Simulation summary

Ge2O8SiSn (P2/m) by PBE → calculated band gap 1.44 eV
Ba3O9SrTa2 (P-3m1), -1% biaxial strain in the (11-20) plane by PBEsol → calculated smallest direct gap 3.428 eV
Mo3CrN4 (P-3m1), P3m1 order with 12% unlike pairs by PBE (remark: doubtful: it includes the strain energy of another functional's geometry) → energy relative to the P-3m1 order -0.062 meV/atom
Si2Ni (Fm-3m) by r2SCAN → volume 13.1 Å³/atom; vs expt.: volume 13.17 Å³/atom (diffraction)
O6ScY3 (Cmc21) by MACE-MPA-0 (machine-learned potential) → energy relative to the P3m1 structure -38.51 meV/atom
Co5Ni2SiGe3 (P-6m2), at 3 GPa by PBEsol → net moment 0.18 μB/atom
hcp Cd by PBEsol → lattice constant a 2.969 Å, lattice constant c 5.474 Å, density 8.932 g/cm³, mean distance to the nearest neighbour 2.969 Å, shortest distance from Cd to its first shell of neighbours 2.969 Å, longest distance from Cd to its first shell of neighbours 3.230 Å; vs expt.: a = 2.98 Å, density 8.647 g/cm³ (294 K, X-ray)
rutile NbO2 by PBE → density of states within about 0.2 eV of the Fermi level 0.520 states/eV per atom
InGaAl2O6 (R3), at 6 GPa by PBEsol → calculated smallest direct gap 3.583 eV
SnCdO2 (P4mm) by LDA → energy of formation -1.06 eV/atom
AsIn3PSb (Imm2), +1.5% biaxial strain in the (001) plane by PBE → volume 30.8 Å³/atom
MnNi2 (P-3m1) by PBE (remark: without LO-TO splitting) → top optical phonon 280 cm-1
WVS2Te2 (P3m1), +3% biaxial strain in the (0001) plane by r2SCAN+rVV10 (remark: doubtful: it includes the strain energy of another functional's geometry) → energy relative to the unstrained cell 1.748 meV/atom
AlGaN2 (R3m) by MS2 → volume 10.8 Å³/atom
Cd3HgS3Se (Pm) by SevenNet-l3i5 (machine-learned potential) → energy of formation -0.52 eV/atom
O8Ti3Zr (P-4m2), on the lattice of Hf3ZrO8 by PBEsol → hole mass (harmonic mean over directions) 1.484 m_e